IrSSe3Sn (Pm, monoclinic)
functional: optB86b-vdW
calculated bandgap energy: 0.0 eV

ordered Hg0.125Mg0.875S0.75Se0.25 (P3m1, trigonal)
functional: HLE16
electron effective mass m*: 0.49 mₑ

Au2CuPbS4 (I-42m)
functional: PET-OMat-S (machine-learned potential)
remark: without LO-TO splitting
highest Γ-point phonon frequency: 276 cm-1

CuF6Sr2 (Cmce, orthorhombic), uniaxial strain ε = -0.5% along [100]
functional: HSE06
largest atomic spin magnetic moment: 0.802 Bohr magnetons

Lu4BiSbS4 (P4/mmm)
functional: PBEsol
frequency of the lowest Γ-point optical mode (negative values denote imaginary frequencies): -29.25 cm-1

CFe2LaSi2Y (Cm, monoclinic)
functional: SevenNet-0 (machine-learned potential)
cell volume per atom: 17 A^3/atom

Mn3STe2 (P3m1, trigonal)
functional: MACE-MPA-0 (machine-learned potential)
frequency of the lowest Γ-point optical mode (negative values denote imaginary frequencies): 21.82 cm-1

ordered Sc0.6Al0.4N (I-4m2, tetragonal)
functional: HSE06
calculated bandgap energy: 3.2 eV

N4RuTi2Zr (P-6m2, hexagonal)
functional: PBEsol
cell volume per atom: 10 A^3/atom

Ag3Pt2 (R-3m, rhombohedral)
functional: LDA
remark: doubtful: it includes the strain energy of another functional's geometry
ΔE_f: 0.0 eV per atom

HfZrSi2O8 (Pm), on the lattice of HfZrTi2O8
functional: MS2
directionally averaged hole effective mass (harmonic mean): 1.860 mₑ

Li2SnTe3 (Cm, monoclinic), Cm-ordered
functional: HSE06
energy difference ΔE with respect to the Imm2 ordered configuration: 84.74 meV/atom

Pb5STe4 (R-3m)
functional: mTASK
median energy of optical excitations: 3.133 eV

ordered MoOI0.5Cl3.5 (P1, triclinic)
functional: HSE06
calculated bandgap energy: 1.2 eV

Y2C3N6 (R-3c)
functional: DD-r²SCANH
calculated minimum direct band gap: 6.543 eV

Bi2O2Se (I4/mmm), -2.4% uniaxial strain along [100]
functional: r2SCAN
electron effective mass m*: 0.19 mₑ
expt.: unstrained Bi2O2Se (I4/mmm): electron mass 0.37 m_e (along c)